Calculations on orthorhombic YAlO₃ with r2SCAN meta-GGA yield a volume of 10.2 Å³/atom. When YAlO3 (P63/mmc) is measured, the volume is 12.34 Å³/atom (diffraction).
With r2SCAN+rVV10, we obtain for CsGa6Sb7 (space group P21) a volume of 31.1 Å³/atom.
With r2SCAN meta-GGA, we obtain for trigonal Y₂InBi₃ (space group P3̄m1, No. 164) a volume of 31.6 Å³/atom.
Calculations on cubic Ag₃Sn₂Si₃P₆ (space group I4̄3m, No. 217) with r2SCANh yield a volume of 20.1 Å³/atom. In experiments on it, the volume is 19.60 Å³/atom (diffraction).
Calculations on tetragonal AgZn₂GaTe₄ (space group I4̄2m, No. 121) with r2SCAN+rVV10 yield a volume of 29.2 Å³/atom.
Calculations on trigonal BeRe₂O₈ (space group P3̄m1, No. 164) with optB86b-vdW yield a volume of 14.0 Å³/atom.
Calculations on orthorhombic BeSi₂B₂ (space group Pnma, No. 62) with r2SCAN meta-GGA yield a volume of 10.6 Å³/atom.
Calculations on rhombohedral Li₄Mo₃CrSi₄B₄P₁₆ (space group R3m, No. 160) with HSE06 hybrid DFT yield a volume of 15.2 Å³/atom.